First-principles data

Crystal & Symmetry & Case & Theory & Remark & Result & experimental value \\
\hline
GaN:Mg,W (37.5 and 12.5 cat%, respectively), layered hexagonal structure with the layers fixed flat & - & stress-free, one quasi-random Ga24Mg18W6N48 cell & LDA & not checked against measurements; an electronic state is unsure & lattice constant a 3.416 Å; lattice constant c 4.473 Å & - \\
wurtzite Zn0.67Mg0.33O with Si on 4.17% of the cation sites and compensating vacancies on 4.17% of the cation sites & - & stress-free, one quasi-random Zn28Mg16Si2O48 cell & LDA & not checked against measurements & lattice constant a 3.201 Å; lattice constant c 5.085 Å & - \\
Li/Si co-doped rocksalt GaN with 2.08% Li and 4.17% Si on the cation sites & - & stress-free, one quasi-random Ga45Si2LiN48 cell & LDA & not checked against measurements & lattice constant a 4.172 Å & - \\
rock salt GaN with Li on 2.08% of the cation sites and Hf on 4.17% of the cation sites & - & stress-free, one quasi-random Ga45Hf2LiN48 cell & PBEsol & not checked against measurements & lattice constant a 4.241 Å & - \\
zinc blende AlN with Li on 16.7% of the cation sites and P on 16.7% of the cation sites & - & stress-free, one quasi-random Al32Li8P8N48 cell & LDA & not checked against measurements & lattice constant a 4.301 Å & - \\
Mg-doped layered hexagonal ZnS (41.7% of cation sites, layers held flat) & - & stress-free, one quasi-random Zn28Mg20S48 cell & r2SCAN+rVV10 & not checked against measurements & lattice constant a 4.087 Å; lattice constant c 5.523 Å & - \\
AlN:Zn,Ge (4.17 and 4.17 cat%, respectively), layered hexagonal structure with the layers fixed flat & - & stress-free, one quasi-random Al44Zn2Ge2N48 cell & LDA & not checked against measurements & lattice constant a 3.278 Å; lattice constant c 4.145 Å & - \\
Si-doped layered hexagonal AlN with charge-compensating cation vacancies (Si on 6.25%, vacancies on 2.08% of cation sites), layers held flat & - & clamped to the wurtzite phase's (0001) plane at -3% biaxial strain, one quasi-random Al44Si3N48 cell & PBEsol & not checked against measurements & lattice constant a 3.011 Å; lattice constant c 4.650 Å & - \\
HfC & Fm-3m & - & RPBE & - & lattice constant a 4.681 Å & a = 4.637 Å \\
CaTiO$_3$ (perovskite, 8 f.u. cell, 4 La in place of Ca, 4 Sc in place of Ti) & - & one quasi-random cell, stress-free, space group P1, pseudocubic axes a ≤ b ≤ c & PBEsol & not checked against measurements & lattice constant a 3.919 Å; lattice constant b 3.929 Å; lattice constant c 3.930 Å; volume per formula unit 60.51 Å³ & - \\
perovskite BaTiO$_3$ with 4 K at Ba sites and 4 Nb at Ti sites among 8 formula units & - & one quasi-random cell, stress-free, space group Cc, pseudocubic axes a ≤ b ≤ c & PBEsol & not checked against measurements & lattice constant a 3.990 Å; lattice constant b 4.007 Å; lattice constant c 4.007 Å; volume per formula unit 64.05 Å³; mean bond angle at the anions that join octahedra 174.8 degrees; largest deviation of a cell angle from 90° 0.1 degrees & - \\
lithium-doped cubic rocksalt ZnO (4.17% of cation sites) with a compensating oxygen deficiency of 2.08% of the O sites & - & stress-free, one quasi-random Zn46Li2O47 cell & r2SCAN+rVV10 & not checked against measurements & lattice constant a 4.249 Å & - \\
HfO$_2$ (polar orthorhombic, Pca2_1) co-doped with La on 3.12% and Y on 3.12% of cation sites, with charge-compensating vacancies on 1.56% of the O sublattice & - & stress-free, one quasi-random Hf30LaYO63 cell & r2SCAN+rVV10 & not checked against measurements & lattice constant a 5.251 Å; lattice constant b 5.034 Å; lattice constant c 5.077 Å & - \\
B1-phase ZnS with Mg occupying 25% of cation sites & - & stress-free, one quasi-random Zn36Mg12S48 cell & r2SCAN+rVV10 & not checked against measurements & lattice constant a 5.085 Å & - \\
Ti-substituted Pca2₁ Hf$_{0.25}$Zr$_{0.75}$O$_2$, 6.25% of cation sites & - & stress-free, one quasi-random Zr23Hf7Ti2O64 cell & r²SCAN & not checked against measurements & lattice constant a 5.276 Å; lattice constant b 5.042 Å; lattice constant c 5.075 Å & - \\
GaN:Sr,Hf (12.5 and 12.5 cat%, respectively), layered hexagonal structure with the layers fixed flat & - & stress-free, one quasi-random Ga36Sr6Hf6N48 cell & r²SCAN & not checked against measurements & lattice constant a 3.477 Å; lattice constant c 4.816 Å & - \\
Hf-doped layered hexagonal AlN with charge-compensating cation vacancies (Hf on 6.25%, vacancies on 2.08% of cation sites), layers held flat & - & clamped to the wurtzite phase's (0001) plane at +2% biaxial strain, one quasi-random Al44Hf3N48 cell & PBEsol & not checked against measurements & lattice constant a 3.210 Å; lattice constant c 4.370 Å & - \\
anatase TiO2 with 1 In for Ti and 1 P for Ti in 16 formula units & - & lowest arrangement found, stress-free, space group Pm, the ideal anatase cell's axes a ≤ b & LDA & not checked against measurements & lattice constant a 3.689 Å; lattice constant b 3.789 Å; lattice constant c 9.666 Å; volume per formula unit 33.78 Å³; largest deviation of a cell angle from 90° 0.1 degrees & - \\
GaN:Be,Sn (12.5 and 12.5 cat%, respectively), layered hexagonal structure with the layers fixed flat & - & stress-free, one quasi-random Ga36Be6Sn6N48 cell & r2SCAN+rVV10 & not checked against measurements & lattice constant a 3.280 Å; lattice constant c 4.838 Å & - \\
CaTiO$_3$ (perovskite, 8 f.u. cell, 2 Na in place of Ca, 2 Ta in place of Ti) & - & one quasi-random cell, stress-free, space group P1, pseudocubic axes a ≤ b ≤ c & LDA & not checked against measurements & lattice constant a 3.785 Å; lattice constant b 3.788 Å; lattice constant c 3.799 Å; volume per formula unit 54.46 Å³ & - \\
a (100) superlattice of anatase TiO2 and GeO2 & - & 2 and 1 cation planes in turn, stress-free, space group Imma, the ideal anatase cell's axes & PBEsol & not checked against measurements & lattice constant a 3.728 Å; lattice constant b 3.774 Å; lattice constant c 9.464 Å; volume per formula unit 33.29 Å³ & - \\
anatase TiO2 with 1 V for Ti and 1 N for O in 16 formula units & - & lowest arrangement found, stress-free, space group Pm, the ideal anatase cell's axes a ≤ b & LDA & not checked against measurements & lattice constant a 3.732 Å; lattice constant b 3.763 Å; lattice constant c 9.406 Å; volume per formula unit 33.03 Å³; largest deviation of a cell angle from 90° 0.2 degrees & - \\
AlN:Li,P (12.5 and 12.5 cat%, respectively), layered hexagonal structure with the layers fixed flat & - & stress-free, one quasi-random Al36Li6P6N48 cell & r2SCAN+rVV10 & not checked against measurements & lattice constant a 3.285 Å; lattice constant c 4.105 Å & - \\
wurtzite-structure ZnS with 33.3% of its cation sites occupied by Mg & - & stress-free, one quasi-random Zn32Mg16S48 cell & r²SCAN & not checked against measurements & lattice constant a 3.879 Å; lattice constant c 6.326 Å & - \\
polar orthorhombic (Pca21) ZrO$_2$ with Ba on 6.25% of the cation sites and Nb on 12.5% of the cation sites & - & stress-free, one quasi-random Zr26Nb4Ba2O64 cell & PBEsol & not checked against measurements & lattice constant a 5.291 Å; lattice constant b 5.089 Å; lattice constant c 5.093 Å & - \\
anatase cell of 16 TiO$_2$ units in which zinc replaces 1 of the titanium atoms and fluorine replaces 2 of the oxygen atoms & - & lowest arrangement found, stress-free, space group P-4m2, the ideal anatase cell's axes a ≤ b & r2SCAN+rVV10 & not checked against measurements & lattice constant a 3.788 Å; lattice constant b 3.788 Å; lattice constant c 9.533 Å; volume per formula unit 34.20 Å³ & - \\
rock-salt Zn$_{0.67}$Mg$_{0.33}$O with 2.08% Zr substitution and 2.08% compensating cation vacancies (both per cation site) & - & stress-free, one quasi-random Zn30Mg16ZrO48 cell & r²SCAN & not checked against measurements & lattice constant a 4.256 Å & - \\
vacancy-compensated Ga-doped zinc-blende ZnO (Ga on 4.17% and vacancies on 2.08% of cation sites) & - & stress-free, one quasi-random Zn45Ga2O48 cell & LDA & - & lattice constant a 4.489 Å & - \\
GaN:Mg,Mo (12.5 and 4.17 cat%, respectively), layered hexagonal structure with the layers fixed flat & - & stress-free, one quasi-random Ga40Mg6Mo2N48 cell & PBEsol & not checked against measurements & lattice constant a 3.347 Å; lattice constant c 4.660 Å & - \\
Be-substituted polar orthorhombic HfO$_2$ with Be on 3.12% of cation sites and 1.56% of the O sites vacant to compensate it & - & (111) film at -2% biaxial strain, one quasi-random Hf31BeO63 cell & PBEsol & not checked against measurements & lattice constant a 5.188 Å; lattice constant b 4.994 Å; lattice constant c 4.989 Å & - \\
B/Gd co-doped rocksalt AlN with 8.33% B and 8.33% Gd on the cation sites & - & stress-free, one quasi-random Al40B4Gd4N48 cell & r²SCAN & not checked against measurements & lattice constant a 4.179 Å & - \\
GaN:Ca,Hf (16.7 and 16.7 cat%, respectively), layered hexagonal structure with the layers fixed flat & - & clamped to the wurtzite phase's (0001) plane at 0% biaxial strain, one quasi-random Ga32Ca8Hf8N48 cell & r2SCAN+rVV10 & not checked against measurements & lattice constant a 3.348 Å; lattice constant c 5.008 Å & - \\